Computed values

At the PBE+D3(BJ) level, AsPSnZn in I212121 (remark: doubtful: it includes the strain energy of another functional's geometry) shows a formation enthalpy of -0.15 eV per atom. At the PBEsol level, In in R-3m shows a cell volume per atom of 25.3 Å^3/atom. In experiments on In (I4/mmm), the volume is 26.14 Å³/atom (diffraction). At the SevenNet-l3i5 (machine-learned potential) level, GaInN2 in P3m1 (under uniaxial strain of -3% in the [11-20] direction, other dimensions fixed) shows a strain energy of 9.238 meV per atom and an axial stress under uniaxial loading (tensile positive) of -7.289 GPa. At the MACE-MPA-0 (machine-learned potential) level, CoMnPt2 in Pmmm shows a bulk modulus K of 205 GPa.